Simulation summary

* KS<sub>2</sub>Y in No. 164: M11-L theoretical minimum direct band gap 2.876 eV
* Cl<sub>6</sub>InScTl<sub>2</sub> in No. 146: HSE06 theoretical minimum direct band gap 3.746 eV
* SrS<sub>2</sub> (strontium disulfide) in No. 140, external pressure of 1.5 GPa: HSE12 theoretical minimum direct band gap 3.243 eV
* ordered Mg<sub>0.2</sub>Zn<sub>0.8</sub>O in No. 139, biaxial ε<sub>∥</sub> = +1.5%, (100) plane: HSE06 theoretical minimum direct band gap 3.873 eV; vs experiment: Mg0.2Zn0.8O (alloy, Fm-3m): smallest direct gap = 4.73 eV (film, abstract says band gap)
* SbSe<sub>3</sub>Si in No. 148: HISS+SOC theoretical minimum direct band gap 0.890 eV
* ordered AlP<sub>0.25</sub>As<sub>0.5</sub>Sb<sub>0.25</sub> in No. 82: optB88-vdW theoretical minimum direct band gap 1.181 eV
* Sr2In2O2Te3 in C2/m: HSE06 theoretical minimum direct band gap 1.482 eV, G<sub>VRH</sub> 19.60 GPa, Young's modulus E in the Hill approximation 49.96 GPa, isotropic Poisson ratio (VRH) 0.275, polycrystalline longitudinal sound velocity 3.298 km/s, shear sound speed (polycrystalline) 1.839 km/s
* half-Heusler IrSbZr: HSE12 theoretical minimum direct band gap 2.700 eV; vs experiment: smallest direct gap = 1.9 eV (powder, diffuse reflectance)